Calculated properties

In1 O7 Si2 Y1 (space group #5) / DFT (PBEsol) / cell volume per atom: 12 Å3/atom
RbO3Br (space group R3m) / r2SCAN+D3(BJ)-ATM / ΔEf: -0.8 eV per atom; vs expt.: formation enthalpy -367 kJ/mol (298.15 K)
Al3 Hf1 (space group #12), Zn_Al defect (site 1 of 3), substituted fraction x = 1/24 / DFT-LDA / average DOS within approximately ±0.4 eV of the Fermi level: 0.262 states/eV per atom
Hf1 N4 Zr3 (space group #187), B_N defect (next to 3 Hf and 3 Zr), substituted fraction x = 1/16 / SevenNet-0 (machine-learned potential) / substitutional energy: 2.4 eV
MoTe2 (space group P21/m), sheet, 1 layer / r2SCAN+rVV10 / workfunction: 4.6 eV; vs expt.: MoTe2 (1T' (monoclinic), P21/m): work function 4.5 eV (film, UPS)
(111) Br6 Os1 Rb2 surface (space group #225), 11.9-Å-thick slab / WC / average DOS within approximately ±0.2 eV of the Fermi level: 0.587 states/eV per atom / spin polarization ratio near the Fermi energy: -98.98 % / largest single-site spin moment (m_max): 1.301 Bohr magnetons
rutile WO2 (space group P42/mnm), (100) surface, 12.5 Å film / WC / workfunction: 5.9 eV; vs expt.: WO2 (P21/c): work function 4.95 eV
C2 K2 Pt1 (space group #164), Cu_Pt defect, substituted fraction x = 1/6 / r2SCAN meta-GGA / cell parameter a: 5.140 Å / cell parameter along the c axis: 5.171 Å / average of the 2 shortest interatomic distances from the doping site: 1.887 Å / lattice volume change on a per-atom basis: -0.279 %
(010) Cs1 Rb1 surface (space group #11), 8.4-Å-thick slab / DFT (PBEsol) (remark: doubtful: the k-mesh, or the interpolation on it, may be too coarse) / average DOS within approximately ±0.2 eV of the Fermi level: 0.963 states/eV per atom
(11-20) Al1 N2 Sc1 surface (space group #156), 5.0-Å-thick slab / DFT (PBE) / VBM depth below vacuum: 4.3 eV
(010) Sn2 V1 surface (space group #70), 4.7-Å-thick slab / DFT (PBE) / workfunction: 4.1 eV
(010) Al4 As1 P2 Sb1 surface (space group #8), 10.1-Å-thick slab / DFT (PBE) / average distance from each atom to its closest neighbor: 2.414 Å / separation of the film's two opposite outermost atomic planes: 9.173 Å / separation of the closest pair of atoms: 2.332 Å
BiSbSeTe2 (space group C2/m) / PBE+D3(BJ) / cell volume per atom: 31 Å3/atom
(110) Ag1 In1 Y1 surface (space group #107), 12.4-Å-thick slab / DFT (PBE) / specific surface energy: 0.7 J m-2
BeGeAs2 (space group R3m), (11-20) surface, 7.7 Å film / DFT (PBE) / VBM depth below vacuum: 5.0 eV
Cd1 O4 Zn3 (space group #221) / optB88-vdW / Hill-averaged shear modulus GH: 67.20 GPa / aggregate Young's modulus Y (VRH): 177.9 GPa / largest normal-mode wavenumber at the simulation cell's Brillouin-zone center: 546.4 cm-1 / Poisson's ratio (Voigt–Reuss–Hill average): 0.324 / speed of sound (longitudinal, polycrystalline): 6.054 km/s / shear sound speed (polycrystalline): 3.089 km/s
(100) O4 Ti1 W1 surface (space group #31), 7.1-Å-thick slab / r2SCAN meta-GGA / specific surface energy: 1.6 J m-2
TaNbP2 (space group P-6m2), (11-20) surface, 10.0 Å film / DFT (PBE) / specific surface energy: 2.4 J m-2
Li16 Nb2 O1 P8 (space group #148) / DFT (PBEsol) / ΔEf: -0.8 eV per atom
Ba1 Ca1 Mg8 Y2 (space group #156) / PW91 / average DOS within approximately ±0.4 eV of the Fermi level: 0.888 states/eV per atom
Si1 Ta2 (space group #140) / DFT (PBE) / average DOS within approximately ±0.4 eV of the Fermi level: 0.581 states/eV per atom
Co1 Pt1, (11-20)-oriented slab, ~8 Å thick ({110} of the parent cubic lattice), outermost Co replaced by Fe / r2SCAN meta-GGA / average DOS within approximately ±0.2 eV of the Fermi level: 0.804 states/eV per atom / spin polarization ratio near the Fermi energy: -63.97 % / largest single-site spin moment (m_max): 3.318 Bohr magnetons
C3 Nb2 Zr1 (space group #164), O_C defect (next to 3 Nb and 3 Zr), with 8.33% oxygen / DFT (PBEsol) / average DOS within approximately ±0.4 eV of the Fermi level: 0.288 states/eV per atom
(11-20) Al1 Au1 Ga1 surface (space group #166), 8.5-Å-thick slab / DFT (PBEsol) / average distance from each atom to its closest neighbor: 2.608 Å / separation of the film's two opposite outermost atomic planes: 6.759 Å / separation of the closest pair of atoms: 2.570 Å
Hf4 N8 Nb2 Ta1 V1 (space group #42) / DFT (PBEsol) / cell volume per atom: 11 Å3/atom
N1 Nb1 Ta1 (space group #157), O_N defect (site 2 of 2), substituted fraction x = 1/9 / DFT-LDA / average DOS within approximately ±0.4 eV of the Fermi level: 0.441 states/eV per atom
TiMoSi2 (space group P-6m2), (010) surface, 8.8 Å film / DFT (PBE) / workfunction: 3.7 eV
Ag1 In1 S2 (space group #43), Hg_Ag defect, -1% (110) epitaxial strain, dopant fraction 1/8 / DFT (PBEsol) / calculated energy of the lowest unoccupied state relative to the highest occupied state: 0.000 eV
(11-20) In1 P2 Y1 surface (space group #166), 4.0-Å-thick slab / DFT (PBE) / specific surface energy: 0.6 J m-2
Ge2 N8 Si3 Sn1 (space group #6) / DFT (PBEsol) / mean interatomic distance between silicon and its 4 nearest neighbouring atoms: 1.783 Å / mean interatomic distance between tin and its 4 nearest neighbouring atoms: 1.979 Å
(100) F1 P1 Pb1 Zn1 surface (space group #129), 7.9-Å-thick slab / DFT (PBEsol) / average distance from each atom to its closest neighbor: 2.341 Å / separation of the film's two opposite outermost atomic planes: 6.066 Å / separation of the closest pair of atoms: 2.273 Å
(11-20) Br1 P1 Sb1 Tl1 surface (space group #160), 7.9-Å-thick slab / DFT (PBE) / electron affinity χ: 3.1 eV